Simulation summary

At the DFT (r2SCAN) level, Hf₂NiPtSi₂ in R3m, rhombohedral (remark: doubtful) shows a CBM effective mass of 1.02 m0. At the DFT-LDA level, Hf₈PtRu₃ in P4/mmm, tetragonal shows an electronic DOS in a window of about ±0.4 eV centered on the Fermi energy of 0.927 states/eV per atom. At the hybrid DFT (HSE06) level, BiO₆Pb₂Sc in R3̄, rhombohedral ([0001] axis strained uniaxially by +0.75%) shows a computed direct band gap of 2.808 eV, a mh* (harmonic average over directions) of 1.182 m0, a total energy per atom referenced to zero strain of 0.260 meV per atom and a stress along the uniaxial loading direction (positive for tension) of 1.132 GPa. According to TPSSh, GeSc₂Se₄ in P1̄, triclinic (remark: doubtful: it includes the strain energy of another functional's geometry) has an energy relative to the C2/m ordering of 13.86 meV per atom. According to DFT (r2SCAN), AlMnRuZr in F4̄3m, cubic (+1.6% axial strain along [001] at fixed cross-section) has an electronic DOS in a window of about ±0.2 eV centered on the Fermi energy of 0.733 states/eV per atom, a mean Fermi velocity ⟨vF⟩ of 2.829 10⁵ m/s, a spin polarisation in the vicinity of the Fermi level of -28.53 % and a largest atomic spin magnetic moment of 3.474 Bohr magnetons. At the SevenNet-l3i5 (machine-learned potential) level, Al₂Co₄TaTi in P4/mmm, tetragonal shows an atomic volume of 12.8 Å^3/atom. At the r2SCAN+rVV10 level, NbReSe₈Ta₂ in Pmm2, orthorhombic shows an electronic DOS in a window of about ±0.4 eV centered on the Fermi energy of 0.364 states/eV per atom. According to hybrid DFT (HSE06), BaN₃Ru in Pmc2₁, orthorhombic has an electronic DOS in a window of about ±0.2 eV centered on the Fermi energy of 0.157 states/eV per atom. According to hybrid DFT (HSE06), Cs₃NaTe₄ in Immm, orthorhombic (+1.6% axial strain along [001] at fixed cross-section) has an average distance from each atom to its closest neighbor of 3.271 Å, a shortest Cs–neighbor distance in the first coordination shell of 3.913 Å and a first-shell Cs bond distance (max.) of 4.414 Å. According to PET-OMAD-S (machine-learned potential), MgPbSSe in P2/m, monoclinic (remark: without LO-TO splitting) has a maximum zone-center phonon frequency (no LO-TO splitting) of 240 cm-1. According to DFT (PBEsol), Mg₂O₅Zn₃ in Imm2, orthorhombic (under biaxial strain of -1.5% in the (001) plane) has a CBM effective mass of 0.24 m0. At the DFT (PBEsol) level, Ag₃Co₂Cu₃ in Amm2, orthorhombic shows a first-shell Ag bond distance (max.) of 2.943 Å. Experiment gives C6H4Br2O2Se (Pc) at ambient pressure a volume of 13.96 Å³/atom (120 K, diffraction). According to rVV10, C6H4Br2O2Se in Pc (at 0.5 GPa) has an atomic volume of 13.2 Å^3/atom. According to MVS, Rh2CoSn in I4/mmm has a computed bandgap of 0.00 eV. At the DFT-LDA level, delafossite AgInO2 in R-3m shows a lowest zone-centre optic mode frequency (negative when imaginary) of 81.60 cm-1. According to DFT (PBEsol), In₅Sn₂ in C2/m, monoclinic has an atomic volume of 25.6 Å^3/atom.